First-principles data

mBJ predicts that trigonal AlGaBN3 (space group No. 156) has a computed smallest direct gap of 4.227 eV.
DFT-PBEsol predicts that tetragonal ThGeSe (space group No. 139) (+2.4% uniaxial strain along [100], other dimensions held) (remark: doubtful) has a density of states within about 0.2 eV of the Fermi level of 0.198 states/eV per atom.
vdW-DF-cx predicts that tungstenite (tungsten disulfide) (space group No. 194) has a shear modulus (Hill average) of 48.25 GPa, a Young's modulus (Hill average) of 115.3 GPa, an energy relative to the R3m structure of -0.02 meV/atom and a Poisson's ratio (Hill average) of 0.195. As measured, WS2 (P63/mmc) has a Young's modulus of 302.4 GPa (monolayer).
DFT-PBEsol gives hexagonal NbTaLa2N4 (space group No. 187) a density of states within about 0.2 eV of the Fermi level of 0.148 states/eV per atom.
PET-MAD-S 1.6 (machine-learned potential) gives monoclinic Ag2KCs3Sb2 (space group No. 6) a volume of 40.1 Å³ per atom.
DFT-r2SCAN predicts that orthorhombic Fe4YBa2O8 (space group No. 65) has a net magnetic moment of 0.07 μB per atom.
DFT-HSE06 predicts that tetragonal Sn2CaSrO6 (space group No. 123) has a computed band gap of 3.28 eV.
DFT-r2SCAN gives cubic indium monotelluride (InTe) (space group No. 225) (at 6 GPa) a volume of 27.2 Å³ per atom. As measured, InTe (Fm-3m) at ambient pressure has a volume of 29.22 Å³/atom (diffraction).
PBE+U gives trigonal Zn7MnO8 (space group No. 156) a lattice constant a of 6.613 Å and a lattice constant c of 5.331 Å.
LDA (VWN) gives tetragonal TlZr (space group No. 129) (on the lattice of ZrAg) a density of states within about 0.2 eV of the Fermi level of 1.109 states/eV per atom and a mean Fermi velocity of 3.028 10⁵ m/s.
r²SCAN+D3(BJ) predicts that trigonal Sn2GeSe6 (space group No. 162) (+2.4% biaxial strain in the (0001) plane, other dimensions held) has a computed band gap of 0.62 eV.
PET-MAD-S 1.6+D3(BJ) (machine-learned potential) predicts that MgV2O6 (space group Fm-3m) has a volume of 11.0 Å³ per atom. In the lab, MgV2O6 (C2/m) shows a volume of 11.28 Å³/atom (diffraction).
PET-OMAD-S (machine-learned potential) predicts that orthorhombic CuRu3 (space group No. 25) has a shear modulus (Hill average) of 118.8 GPa, a Young's modulus (Hill average) of 311.8 GPa, a Poisson's ratio (Hill average) of 0.312, a longitudinal speed of sound in a polycrystal of 6.085 km/s, a transverse speed of sound in a polycrystal of 3.178 km/s and an elastic Debye temperature of 450.8 K.
DFT-PBEsol gives hexagonal Nb3CrS6 (space group No. 182) a spin polarisation near the Fermi level of 47.76 % and a largest spin moment on one atom of 2.457 μB.
revTPSS gives rhombohedral Sn2Cu3Ni3 (space group No. 160) (at 6 GPa) a density of states within about 0.2 eV of the Fermi level of 0.435 states/eV per atom.
PET-OMat-S (machine-learned potential) gives rhombohedral NbBiCs4Cl12 (space group No. 166) a lowest optical phonon at the zone centre (negative if imaginary) of -32.22 cm⁻¹.
WC predicts that rhombohedral NbTaK2O6 (space group No. 160) (at 4 GPa) (remark: doubtful) has a hole mass (harmonic mean over directions) of 1.385 m_e.
DFT-PBE predicts that trigonal Zn4Mg2SSe5 (space group No. 156) (+1.6% biaxial strain in the (0001) plane) has a volume of 24.6 Å³ per atom.
HSE06@PBE gives monoclinic In2GeSiO7 (space group No. 8) (+3.6% biaxial strain in the (001) plane) a computed smallest direct gap of 3.895 eV.
DFT-PBEsol predicts that GaY2BN4 (space group Pm) has a lattice constant a of 4.881 Å, a lattice constant b of 3.282 Å, a lattice constant c of 5.853 Å, a density of 5.572 g/cm³, a mean distance to the nearest neighbour of 1.816 Å and a β of the conventional cell of 92.41 °.
DFT-PBEsol gives IrCS4 (space group P21/c) (+1.5% uniaxial strain along [100], other dimensions held) a mean distance to the nearest neighbour of 1.897 Å, a shortest distance from C to its first shell of neighbours of 1.575 Å and a longest distance from C to its first shell of neighbours of 1.575 Å.
DFT-PBE gives orthorhombic NbZrHf2O8 (space group No. 25) (+2.4% biaxial strain in the (010) plane) a computed band gap of 0.00 eV.
DFT-r2SCAN gives C15 Laves phase Pd2Ba (+2.4% biaxial strain in the (001) plane) a volume of 21.8 Å³ per atom.
CHGNet 0.3.0 (machine-learned potential) gives tetragonal VFeBa2O6 (space group No. 123) (remark: without LO-TO splitting) a highest zone-center phonon frequency of 577 cm⁻¹.
PET-OMat-S+D3(BJ) (machine-learned potential) gives IrCuF8 (space group Imm2) (-2.25% uniaxial strain along [100]) an energy relative to the unstrained cell of 2.235 meV/atom and a uniaxial stress, positive in tension of -2.331 GPa.
DFT (LDA) gives monoclinic ordered GeSe0.5Te0.5 (space group No. 8) (Cm order with 56% unlike pairs) (remark: doubtful: it includes the strain energy of another functional's geometry) an energy relative to the Cm order with 39% unlike pairs of 0.192 meV/atom.
DFT-PBE gives GeZn4O5 (space group R3m) a density of 5.232 g/cm³, a mean distance to the nearest neighbour of 2.017 Å, a lattice constant a of 3.293 Å, a lattice constant c of 42.00 Å and a mean distance from the Ge site to its 4 nearest neighbours of 2.219 Å.
PET-OMat-S (machine-learned potential) gives Cd2PI (space group R3m) (+2% uniaxial strain along [1-100]) a volume of 34.1 Å³ per atom.
DFT-PBE predicts that OI-hafnium oxide has a computed band gap of 4.12 eV. When HfO2 (phase not stated) is measured, the band gap is 5.8 eV (approximate value).
DFT-r2SCAN gives monoclinic Co3PtGe2Si2 (space group No. 6) (at 3 GPa) (remark: doubtful: the average over energy may be far from the value at the Fermi level itself, and can even change the other way) a density of states within about 0.2 eV of the Fermi level of 0.342 states/eV per atom.
DFT-PBE gives ZnSe (space group P63mc) (on the lattice of ZnS) an elastic constant C33 of 168.3 GPa, an elastic constant C44 of 18.57 GPa, a Poisson's ratio (Hill average) of 0.404, a longitudinal speed of sound in a polycrystal of 4.829 km/s, a transverse speed of sound in a polycrystal of 1.942 km/s and an elastic Debye temperature of 240.3 K. Measurements on unstrained ZnSe (F-43m) find a longitudinal speed of sound of 4.27 km/s (298 K), a transverse speed of sound of 2.46 km/s and a Debye temperature of 271 K. Measurements on unstrained ZnSe (zinc blende, F-43m) find a Poisson's ratio of 0.28.
MACE-MPA-0 (machine-learned potential) gives MoCrC2S2 (space group P2/m) a volume of 13.4 Å³ per atom.